When TlAsSe2 (P21/c) is measured, the volume is 27.29 Å³/atom (293 K, diffraction). When TlAsSe2 (space group P21) is calculated with r²SCAN, the volume is 30.0 Å³ per atom. When Ga2AlI5 (space group P21/c) is calculated with r²SCAN, the volume is 43.6 Å³ per atom. We ran r²SCAN on Co2BeSi (space group Fm-3m) and found that its volume is 9.4 Å³ per atom. We ran r²SCAN on KPb2F5 (space group Imm2) and found that its volume is 19.8 Å³ per atom. We ran r²SCAN on NaInI2 (space group R-3m) and found that its volume is 38.3 Å³ per atom. When BaAsO2I (space group Cmcm) is calculated with r2SCAN+rVV10, the volume is 23.2 Å³ per atom. When NpSb (Fm-3m) is measured, the volume is 30.58 Å³/atom (diffraction). We ran r²SCAN on NpSb (neptunium monoantimonide) (space group Fm-3m) and found that its volume is 32.1 Å³ per atom. When AgGaGeS4 (silver gallium germanium sulfide) (space group I-4) is calculated with r2SCAN+rVV10, the volume is 22.2 Å³ per atom. When CsHS (cesium bisulfide) (space group I4/m) is calculated with r2SCAN+rVV10, the volume is 25.2 Å³ per atom. We ran r2SCAN+D4 on WOS2 (space group C2221) and found that its volume is 22.6 Å³ per atom. When NiRhBiTe (space group P3m1) is calculated with r²SCAN, the volume is 19.7 Å³ per atom. In the lab, Ni2B (I4/mcm) shows a volume of 8.82 Å³/atom (diffraction). We ran r2SCAN+rVV10 on Ni2B (dinickel boride) (space group I4/mcm) and found that its volume is 8.5 Å³ per atom. As measured, SnNbS2 (P63/mmc) has a volume of 20.78 Å³/atom (diffraction). When SnNbS2 (space group P63/mmc) is calculated with r²SCAN, the volume is 21.2 Å³ per atom. We ran r²SCAN on Ir3Au2B2 (space group P-4m2) and found that its volume is 13.2 Å³ per atom. When AlWReO8 (space group Cm) is calculated with r²SCAN, the volume is 14.1 Å³ per atom. We ran r²SCAN on LaEr2S3F3 (space group P4/nmm) and found that its volume is 16.8 Å³ per atom. We ran r²SCAN on NpAl2Si (space group P4/mmm) and found that its volume is 18.1 Å³ per atom. When CuTcO4 (space group P-43m) is calculated with r²SCAN, the volume is 12.8 Å³ per atom. We ran r2SCAN+D4 on ZnGa2Br4 (space group Fddd) and found that its volume is 33.9 Å³ per atom. We ran r²SCAN on La2Pt6H (space group Fm-3m) (spin-unpolarized) and found that its volume is 16.9 Å³ per atom. When Hf2SnN MAX phase (space group P63/mmc) is calculated with r²SCAN, the volume is 16.6 Å³ per atom. When ThRu2 (Fd-3m) is measured, the volume is 18.67 Å³/atom (diffraction). When ThRu2 (space group Fd-3m) is calculated with PBE, the volume is 18.8 Å³ per atom. We ran rev-vdW-DF2 on ordered SnSe0.5S0.5 (space group P21/m) and found that its volume is 26.0 Å³ per atom. When BaIn (space group Pm-3m) is calculated with r²SCAN, the volume is 38.8 Å³ per atom.